DFT results

YSc4InN6 (space group Cm) by DFT-HSE06 -> computed minimum vertical band gap 1.635 eV
indium niobate (InNbO4) (space group I-4m2), under 15 GPa pressure by HSE06@PBE -> computed minimum vertical band gap 4.520 eV
HfSe2, sheet, +2% biaxial strain in its plane by DFT-PBE -> computed minimum vertical band gap 1.558 eV
MgGeO2 (space group Cmc2_1) by HSE06@PBE -> computed minimum vertical band gap 3.412 eV
fluorite cadmium(II) fluoride, +1% biaxial strain parallel to (111) by GW (G0W0 from PBE) -> computed minimum vertical band gap 6.037 eV [lab value: unstrained CdF2 (Fm-3m): smallest direct gap = 8.4 eV]
ScBi3O6 (space group R3) by HSEsol -> computed minimum vertical band gap 3.287 eV
matlockite (PbFCl) (space group P4/nmm) by DFT-r2SCAN -> computed minimum vertical band gap 3.922 eV [lab value: band gap = 5.2 eV (single crystal, reflection spectroscopy)]
antiferrodistortive STO by DFT-HSE06 -> computed minimum vertical band gap 3.379 eV [lab value: band gap = 3.2 eV (single crystal, 4.2 K, spectroscopic ellipsometry)]